Calculated properties

Q: What does r2SCAN give for the (100) Ti4N3 surface [I4/mmm, #139]?
A: The work function is 2.97 eV.

Q: What does r2SCAN give for Cu11As [P-3m1, #164]?
A: The E_f is 0.03 eV/atom.

Q: What does r2SCAN give for a neutral vacant nitrogen site in MgB2N2 [R-3m, #166]?
A: The vacancy-induced Δμ_tot is 1 Bohr magnetons.

Task: estimate the HSE06 result for Sr2HfGeO6 [I4/m].
Answer: E_f -2.89 eV/atom

Task: estimate the r2SCAN result for Ti6TlB11 [R3m, #160].
Answer: mass density 5.75 g/cm³, signed distance to the hull of all other phases (positive above) 34 meV/atom, cohesion energy 6.46 eV/atom and Fermi-level density of states 0.14 per eV per atom

Q: What does r2SCAN+rVV10 give for CdGe3Se4 [R3m, #160]?
A: The net magnetization is 0.00 Bohr magnetons per atom.

Task: estimate the r2SCAN, against HSE06's band edges result for substitutional zirconium on the niobium site in Cu15TaNb4S20 [P-42m, #111].
Answer: distance of the deepest charge transition level from the closer band edge 0.16 eV, EA − EV 0.16 eV, classical capture barrier height in the configuration coordinate diagram 75.76 eV and acceptor PL peak energy 2.44 eV

Task: estimate the r2SCAN result for GaSnTaO6 [P42nm, #102] (remark: no self-trapped carrier was found).
Answer: energy gain on self-trapping of an excess electron 0.00 eV

Task: estimate the r2SCAN+D4 result for TbGeSe3 [P21/c] (remark: 4f moments left out).
Answer: net magnetization 0.00 Bohr magnetons per atom

Task: estimate the r2SCAN result for Li12CH16 [I-43m, #217] (face: (1 0 0)).
Answer: mean surface energy of the equilibrium morphology 0.16 J/m², largest {hkl} Wulff area fraction 100 %, Wulff shape flatness 1, elongation of the Wulff shape 1 and formation energy E_f of 5 nm NPs -0.323 eV/atom

Task: estimate the r2SCAN result for Se8S [P3121].
Answer: net magnetization 0.00 Bohr magnetons per atom

Q: What does r2SCAN+rVV10 give for Bi12MoSb11Te35S [P1, #1]?
A: The E_f is -0.19 eV/atom.

Q: What does the study of a defect in DD-RSH-CAM (with r2SCAN+rVV10's lattice and size correction) give for a vacant sulfur site in Ag2In2TeS3 [C2, #5]?
A: The acceptor charge transition level (CTL) of the defect above EV in DD-RSH-CAM is 1.60 eV, the DD-RSH-CAM energy separation between the deepest anion vacancy level and the nearer band edge is 0.40 eV and the depth of the defect donor level below the conduction band edge (DD-RSH-CAM functional) is 1.37 eV.

Q: What does HSE06 give for Hf3MoO9 [P-1, #2]?
A: The calculated band gap is 3.96 eV.

Q: What does HSE06 give for Hg7Si12O24 [P6/mmm, #191]?
A: The calculated band gap is 1.56 eV.

Task: estimate the r2SCAN result for the (100) surface of CaNiGe3 [Pm-3n] (another cut, no spin).
Answer: E_surf 0.72 J/m²

Task: estimate the r2SCAN result for the (10-10) ScAl3C3 surface [P63/mmc, #194].
Answer: E_vac − E_VBM 4.05 eV

Q: What does r2SCAN+rVV10 give for the (111) Sr2PdBON surface [P4/nmm, #129]?
A: The E_surf is 0.88 J/m².

Q: What does r2SCAN give for ordered Ga0.5Al0.5Te [C2/c, #15]?
A: The E_f is -0.33 eV/atom.

Task: estimate the r2SCAN+rVV10 result for RbY7Te20 [P-1, #2].
Answer: cell volume per atom 31.2 Å³ per atom

Task: estimate the HSE06 result for Ba2SrCaCl8 [I4/mmm].
Answer: calculated smallest direct gap 6.26 eV

Task: estimate the r2SCAN result for Ti4Tc4Si7 [I4/mmm].
Answer: cell volume per atom 14.6 Å³ per atom

Q: What does HSE06 give for Sr2La2O5 [Cmce, #64]?
A: The E_f is -3.10 eV/atom.

Q: What does r2SCAN+rVV10 give for a neutral vacant zinc site in ZnH(OH) [P21, #4]?
A: The vacancy-induced Δμ_tot is 0.00 Bohr magnetons.

Q: What does PBEsol give for Cu24Ge7Se [Imm2, #44]?
A: The E_f is -0.02 eV/atom.

Task: estimate the r2SCAN result for KInSe2 [I4/mcm, #140].
Answer: calculated band gap 2.23 eV
When KInSe2 (C2/c) is measured, the band gap is 2.71 eV (film, UV/visible spectroscopy).

Task: estimate the r2SCAN+U result for Sr7Cu24CdO32 [Cmmm, #65].
Answer: site magnetic moment (max.) 0.63 Bohr magnetons and saturation magnetisation μ_0M_s 0.00 T

Q: What does r2SCAN+rVV10 give for Gd2YHO3ClF [P-3m1, #164]?
A: The cell volume per atom is 15.6 Å³ per atom.

Q: What does r2SCAN give for Tm3Rh4Ge13 [Pm-3n]?
A: The cell volume per atom is 17.7 Å³ per atom.

Task: estimate the r2SCAN result for Ga5V4O16(PO4)·H2O [P1, #1].
Answer: mass density 2.73 g/cm³, signed distance to the hull of all other phases (positive above) 41 meV/atom and cohesion energy 5.22 eV/atom

Q: What does r2SCAN give for Hf5Si3B [P63/mcm, #193]?
A: The cell volume per atom is 16.7 Å³ per atom.

Q: What does r2SCAN give for Zr20Pd3Ge9 [P63/mcm]?
A: The bulk modulus K is 128 GPa.